Simulation summary

With GGA-PBEsol, we obtain for AlGaBN3 (space group Pm) a calculated VBM–CBM gap of 2.57 eV.

Calculations on a freestanding sheet of WMoSe4 (space group Pmma) (2 layers) with rev-vdW-DF2 yield a calculated VBM–CBM gap of 1.18 eV. Experimentally, Mo0.5W0.5Se2 (monolayer, P63/mmc) has an optical gap of 1.57 eV (monolayer, 300 K, photoluminescence).

With HSEsol, we obtain for MgCdS2 (space group R3m) a calculated VBM–CBM gap of 2.83 eV.

With PBE+D3(BJ), we obtain for a freestanding sheet of Ti2S2Se (space group P-3m1) (1 layer) a calculated VBM–CBM gap of 0.00 eV.

Calculations on Sr2H2BrCl (space group P4mm) with r²SCAN yield a calculated VBM–CBM gap of 4.62 eV.

With GGA-PBE, we obtain for the (11-20) surface of BaHfSbBi (space group R3m) (4.4 Å film) a calculated VBM–CBM gap of 0.80 eV.

With HSE06@PBE, we obtain for LaB2O4Br (space group P-1) a calculated VBM–CBM gap of 6.01 eV.

Calculations on CdPbO2 (space group P4mm) with PBE0@PBE yield a calculated VBM–CBM gap of 3.10 eV.

With PBE+D2, we obtain for the (10-10) surface of MoCrC2 (space group P-3m1) (7.3 Å film) (remark: doubtful) a calculated VBM–CBM gap of 0.00 eV.

Calculations on a freestanding sheet of Mo2Se3Te (space group Pmc2_1) (2 layers) with HSE06@PBE yield a calculated VBM–CBM gap of 1.40 eV. As measured, Mo2Se3Te (alloy, P63/mmc) has an optical gap of 1.42 eV (1 layer, photoluminescence peak).

With GGA-PBE, we obtain for rock-salt aluminum nitride a calculated VBM–CBM gap of 4.37 eV. When AlN (wurtzite, P63mc) is measured, the band gap is 6.1 eV (0 K).

With HSE, we obtain for the (100) surface of AgCuIn2S4 (space group I-4) (14.0 Å film) a calculated VBM–CBM gap of 1.75 eV.

With PBE0@PBE, we obtain for a freestanding sheet of HfSSe (space group P3m1) (1 layer) a calculated VBM–CBM gap of 2.22 eV.

With HSE06@PBE, we obtain for InAl5N6 (space group R3) a calculated VBM–CBM gap of 4.20 eV.

Calculations on ZrSnS2Se2 (space group P2/m) with DFT-LDA yield a calculated VBM–CBM gap of 0.00 eV.

Calculations on a freestanding sheet of SnGeS4 with PBE+D3(BJ) yield a calculated VBM–CBM gap of 1.04 eV.